First-principles data

Compound; Symmetry; System; Theory; Result; experimental value
(110)-oriented orthorhombic Mg2Ru5B4 surface; Pbam; -; r2SCAN meta-GGA; E_surf 2.19 J m-2; -
monoclinic V2O5; C2/m; -; r2SCAN+rVV10; "G-modulus 40 GPa; elastic modulus 102 GPa"; -
calcite-type InBO3; R-3c; -; r2SCAN+rVV10; E_f -2.34 eV per atom; -
MnGaAl; Amm2; -; r2SCAN meta-GGA; "mass density 5.16 g/cc; energy above the convex hull of competing phases 59 meV atom⁻¹; atomisation energy per atom 3.39 eV per atom; electronic density of states at the Fermi level N(EF) 0.43 per eV per atom"; -
(20-21)-oriented hexagonal Nb2Co3Ge surface; P63/mmc; -; r2SCAN meta-GGA; E_surf 2.48 J m-2; -
Ag2Ga2TeS3; C2; -; r2SCAN meta-GGA; "shallow-donor binding energy in the hydrogenic effective-mass approximation 21.7 meV; donor Bohr radius 32.8 angstrom; effective static dielectric constant seen by a point charge 10.1"; -
(111)-oriented monoclinic Co3In2O8 surface; C2/m; -; r2SCAN meta-GGA; E_surf 1.32 J m-2; -
Pd5Se4; P21/c; (10-1) surface; r2SCAN meta-GGA; E_surf 0.72 J m-2; -
(100)-oriented cubic ZrTi7N8 surface; Fm-3m; -; the study of adsorption in HSE06+D4 (starting from r2SCAN's structures); energy of adsorption of CO from the D4-corrected HSE06 hybrid functional -0.83 eV; -
CeAu4Zn2; I4/mmm; -; r2SCAN meta-GGA; volume 18.7 Å³/atom; -
rock-salt SrTe; Fm-3m; -; HSE06 hybrid DFT; calculated band gap 2.49 eV; smallest direct gap 3.6 eV (optical spectroscopy)
triclinic Rb4SnO4; P-1; -; HSE06 hybrid DFT; magnetic moment per atom 0.00 Bohr magnetons per atom; -